Calculated properties

Task: estimate the DFT (LDA) result for rhombohedral Os4Si3Ge (space group R3).
Answer: computed electronic band gap 0.4 eV

Task: estimate the optB86b-vdW result for AuAgPb4 (space group P4/mmm).
Answer: computed electronic band gap 0.0 eV

Q: What does DFT-r2SCAN give for tetragonal YInN2 (space group I-42d) (lattice parameters set to YGaN2 values)?
A: The ⟨d_NN⟩ is 2.100 angstrom and the avg. NN distance at the In site (4 neighbors) is 2.074 angstrom.

Task: estimate the HSE12s result for hexagonal Fe3Sn ((0001) in-plane biaxial strain of +2.4%) (remark: doubtful: the cells may be in different spin or electronic states, so their differences needn't come from the stated change).
Answer: net magnetic moment μ 2.4 μB per atom
Measurements on unstrained Fe3Sn (P63/mmc) find a saturation moment per atom of 1.7 μB (single crystal, 2 K, SQUID magnetometry).

Q: What does DFT-HSE06 give for CaBi2O6 (space group P-31m) (+1% biaxial strain in the (0001) plane)?
A: The cell volume per atom is 15 Å³/atom.

Task: estimate the DFT (LDA) result for zincblende gallium antimonide (space group F-43m) (under biaxial strain of +3% in the (110) plane, other dimensions fixed).
Answer: strain-induced change in total energy 19.46 meV/atom and mean in-plane stress (negative in compression) 3.524 GPa

Q: What does DFT-HSE06 give for cubic Ni4TiGe3 (space group Im-3m)?
A: The cell volume per atom is 12 Å³/atom.

Task: estimate the DFT-r2SCAN result for Pt8Ag (space group I4/mmm).
Answer: cell volume per atom 15 Å³/atom

Q: What does BEEF-vdW give for FrPdH (space group Cmcm)?
A: The softest optical mode frequency at q = 0 (negative if unstable) is 22.72 cm⁻¹.

Task: estimate the MACE-MPA-0 (machine-learned potential) result for rhombohedral Mg3SnTe4 (space group R-3m).
Answer: elastic stiffness constant C44 27.87 GPa, VRH Poisson's ratio 0.253, isotropic aggregate V_P 3.752 km/s, polycrystalline transverse sound velocity 2.158 km/s and Debye temperature (elastic) 234.1 K

Task: estimate the rVV10 result for trigonal MoSSe (space group P3m1) (remark: without LO-TO splitting).
Answer: highest optical phonon frequency at Γ 432 cm⁻¹
In experiments on MoSSe (P3m1), the highest zone-centre phonon is 442 cm⁻¹ (film, 1 layer, 10 K, Raman).

Task: estimate the DFT-r2SCAN result for orthorhombic Ge7C3 (space group Imm2) (remark: without LO-TO splitting).
Answer: highest optical phonon frequency at Γ 617 cm⁻¹

Q: What does AK13 give for Ruddlesden–Popper Sr3Ti2O7 (space group I4/mmm) (+0.8% biaxial strain in the (001) plane)?
A: The average ε_∞ is 4.859, the n_avg (long-wavelength limit, mean over directions) is 2.204 and the birefringence Δn (n_e − n_o) is -0.042.
Experimentally, unstrained Sr3Ti2O7 (I4/mmm) has an electronic permittivity of 4.7 (powder, infrared reflectivity fit).

Q: What does DFT-r2SCAN give for tetragonal CoPt8 (space group I4/mmm) (under 10 GPa pressure) (remark: doubtful: two programs disagree under PBEsol)?
A: The electronic density of states near the Fermi level (within about 0.2 eV) is 1.002 states/eV per atom.

Q: What does optB88-vdW give for 9R-barium ruthenate (remark: doubtful: the average over energy may be far from the value at the Fermi level itself, and can even change the other way)?
A: The electronic density of states near the Fermi level (within about 0.4 eV) is 0.628 states/eV per atom.

Q: What does r2SCAN+D4 give for Al4GaN5 (space group Immm) (-3.6% biaxial strain in the (001) plane, other dimensions held)?
A: The strain-induced change in total energy is 54.11 meV/atom and the mean in-plane stress (negative in compression) is -31.06 GPa.

Task: estimate the MACE-MPA-0 (machine-learned potential) result for rhombohedral Sb2ScAlO6 (space group R3m).
Answer: formation energy per atom -2.4 eV atom⁻¹

Task: estimate the DFT-HSE06 result for alpha′-Ag3In (uniaxially strained by +1% along [111]) (remark: doubtful: the k-mesh, or the interpolation on it, may be too coarse).
Answer: cell volume per atom 19 Å³/atom
In the lab, unstrained Ag3In (Pm-3m) shows a volume of 17.79 Å³/atom (diffraction).

Task: estimate the DFT-r2SCAN result for orthorhombic SrLaAuSTe2 (space group Cmcm) ((001) in-plane biaxial strain of +0.8%) (remark: doubtful).
Answer: average ε_∞ 8.295 and n_avg (long-wavelength limit, mean over directions) 2.880

Q: What does DFT (LDA) give for rhombohedral perovskite LaCuO3 (remark: doubtful: it includes the strain energy of another functional's geometry)?
A: The formation energy per atom is -2.4 eV atom⁻¹.

Task: estimate the DFT-HSE06 result for trigonal ZrVS3Se (space group P3m1) (lattice parameters set to ZrSnS3Se values).
Answer: electronic density of states near the Fermi level (within about 0.2 eV) 0.291 states/eV per atom, electron spin polarization in an energy window around E_F 98.84 % and highest spin moment of any atom 1.772 Bohr magnetons

Q: What does DFT-r2SCAN give for monoclinic Ba2TaNbO7 (space group Cm)?
A: The density ρ is 4.877 g cm⁻³, the ⟨d_NN⟩ is 1.992 angstrom, the unit-cell parameter a is 7.980 angstrom, the lattice constant b is 10.53 angstrom, the lattice parameter c is 5.463 angstrom and the conventional-cell β is 101.6 deg.

Task: estimate the DFT-HSE06 result for monoclinic Pd4AuSn (space group C2/m) (uniaxially strained by +1.5% along [001], zero transverse strain).
Answer: softest optical mode frequency at q = 0 (negative if unstable) 90.57 cm⁻¹

Q: What does PET-OMAD-S+D3(BJ) (machine-learned potential) give for wurtzite zinc(II) oxide (uniaxially strained by +1% along [1-100])?
A: The cell volume per atom is 12 Å³/atom.
In experiments on unstrained ZnO (P63mc), the volume is 11.90 Å³/atom (293 K, diffraction).

Task: estimate the HISS result for trigonal Cd3ZnSe4 (space group P3m1).
Answer: computed min. direct gap 2.035 eV

Task: estimate the DFT-r2SCAN result for trigonal La3P2S (space group P-3m1).
Answer: formation energy per atom -2.1 eV atom⁻¹

Q: What does MACE-MPA-0 (machine-learned potential) give for HfCo2Cu (space group P4/mmm) (on the lattice of HfRh2Cu)?
A: The softest optical mode frequency at q = 0 (negative if unstable) is 114.0 cm⁻¹.

Q: What does DFT-HSE06 give for tetragonal GdAgGa2Al (space group I-4m2)?
A: The electronic density of states near the Fermi level (within about 0.2 eV) is 0.179 states/eV per atom, the electron spin polarization in an energy window around E_F is -0.28 %, the Hill shear modulus is 56.55 GPa, the VRH-averaged elastic modulus E is 138.9 GPa, the elastic stiffness constant C11 is 147.1 GPa and the elastic stiffness constant C12 is 46.16 GPa.

Task: estimate the PET-OMat-S (machine-learned potential) result for B3 aluminum antimonide (uniaxially strained by -2% along [111]).
Answer: cell volume per atom 30 Å³/atom
Experiment gives unstrained AlSb (F-43m) a volume of 28.86 Å³/atom (diffraction).

Task: estimate the MS1 result for rhombohedral Cs3Sc2AlSb3H3 (space group R3) (remark: doubtful).
Answer: m_h* (harmonic average over directions) 1.914 mₑ

Task: estimate the DFT-PBEsol result for trigonal silver aluminum disulfide (space group P3m1) ((0001) in-plane biaxial strain of +3%).
Answer: strain-induced change in total energy 13.97 meV/atom and mean in-plane stress (negative in compression) 4.048 GPa

Q: What does AM05 give for Sc2Ni2Ge (space group Immm) (+2% biaxial strain in the (010) plane)?
A: The electronic density of states near the Fermi level (within about 0.2 eV) is 0.769 states/eV per atom.